Calculated properties

At the PBEsol level, Ga3 N6 Sc2 Y1 (#5) (in the unit cell of YSc₂Al₃N₆) shows a calculated smallest direct gap of 1.662 eV.

At the PBEsol level, S5 Se3 Sn4 (#8) ((001) plane strained biaxially by -2%) shows a calculated smallest direct gap of 0.404 eV. In experiments on unstrained SnS1.25Se0.75 (alloy, P-3m1), the optical gap is 1.71 eV (300 K, piezoreflectance).

At the HSEsol level, a sheet of HfNI (-2% biaxial strain in its plane) shows a calculated smallest direct gap of 2.935 eV.

At the PBE level, a sheet of WTe2 shows a calculated smallest direct gap of 1.077 eV.

According to HSE06@PBE, Ge4 S1 Se3 (#6) ((001) plane strained biaxially by -1.6%) has a calculated smallest direct gap of 1.291 eV.

At the HSE06@PBE level, Cd1 Mg1 Se2 (#156) shows a calculated smallest direct gap of 2.109 eV.

According to HSEsol, a nanosheet of Bi1 Sb1 Se1 Te2 has a calculated smallest direct gap of 1.394 eV.

According to r2SCAN, LiLaW2O8 (I-4) (-3% biaxial strain in the (001) plane, other dimensions held) has a calculated smallest direct gap of 4.432 eV.

At the LAK level, Al4 In1 N6 Y1 (#156) shows a calculated smallest direct gap of 2.286 eV.

At the GW (G0W0 from PBE) level, B3 Ga1 P4 (#215) shows a calculated smallest direct gap of 1.133 eV.

At the PBE0 level, HgO (mercury(II) oxide) (#44) (remark: doubtful: the step to a band edge, which was taken from another method's bands, may not hold here) shows a calculated smallest direct gap of 1.390 eV.

According to HSEsol, a sheet of AuBr (+3% uniaxial strain in its plane, at right angles to a shortest lattice vector) has a calculated smallest direct gap of 3.016 eV.

According to PBEsol, SrCaTi2O6 (P4mm) has a calculated smallest direct gap of 2.406 eV.

According to GW (G0W0 from LDA), zinc-blende GaN (F-43m) has a calculated smallest direct gap of 2.725 eV. Experiment gives GaN (F-43m) a band gap of 3.23 eV (cubic, 300 K).

At the GW (G0W0 from LDA) level, cubic SrTiO3 (Pm-3m) shows a calculated smallest direct gap of 3.836 eV. Measurements on SrTiO3 (Pm-3m) find a smallest direct gap of 3.75 eV (cubic perovskite).

At the mBJ level, B2NP (P-6m2) shows a calculated smallest direct gap of 0.408 eV.

At the HSE06@PBE level, rock salt thallium(I) iodide ((001) plane strained biaxially by -0.5%) shows a calculated smallest direct gap of 2.692 eV. As measured, unstrained TlI (Cmcm) has a band gap of 2.79 eV.

At the HSE06 level, Al2 B3 N5 (#8) ((001) plane strained biaxially by -4.5%) shows a calculated smallest direct gap of 4.123 eV.

At the HSE06@PBE level, As1 In2 P1 (#115) shows a calculated smallest direct gap of 0.768 eV.

At the PBEsol level, Mo1 S8 W3 (#44) shows a calculated smallest direct gap of 1.495 eV. Measurements on Mo0.25W0.75S2 (alloy, P63/mmc) find a band gap of 2.27 eV (1 layer, 300 K, scanning tunnelling spectroscopy).

At the HSE06@PBE level, Ge2 Hf1 O8 Si1 (#143) shows a calculated smallest direct gap of 5.424 eV.

According to PBE+D3(BJ), MgSiN2 (P3m1) (on the lattice of MgGeN2) has a calculated smallest direct gap of 1.036 eV. When MgSiN2 (Pna21) is measured, the smallest direct gap is 6.35 eV (film, optical transmittance).

At the LDA level, Ga1 In1 S1 Se1 (#187) shows a calculated smallest direct gap of 0.605 eV.

At the mBJ level, ZnGeN₂ (zinc germanium nitride) (#156) (in the unit cell of ZnSiN₂) shows a calculated smallest direct gap of 0.603 eV. In experiments on unstrained ZnGeN2 (beta-NaFeO2-type orthorhombic, Pna21), the band gap is 3.4 eV (powder, UV-vis diffuse reflectance).

At the HSE06@PBE level, Cd3 Mg1 Se3 Te1 (#156) (uniaxially strained by +1.5% along [112̄0]) shows a calculated smallest direct gap of 1.402 eV.

At the PBEsol level, Al1 Ga1 O6 Sc2 (#187) (uniaxially strained by -1.6% along [0001]) shows a calculated smallest direct gap of 3.494 eV.

At the HSE06@PBE level, Br1 F2 N1 Y2 (#187) (at a pressure of 4.5 GPa) shows a calculated smallest direct gap of 4.089 eV.

At the r2SCAN level, Be1 Se2 Zn1 (#156) ([0001], [112̄0] shear strain component = +3%) shows a calculated smallest direct gap of 2.874 eV.

According to GW (G0W0 from PBE), Cs2 I6 Pd1 (#139) has a calculated smallest direct gap of 0.904 eV.

According to HSEsol, InGaCdO4 (R3m) has a calculated smallest direct gap of 1.979 eV.

At the mBJ level, wurtzite-derived zinc silicon nitride (uniaxially strained by +1.5% along [100]) shows a calculated smallest direct gap of 4.729 eV.

According to PBEsol, AlTaO4 (Cmmm) has a calculated smallest direct gap of 1.824 eV.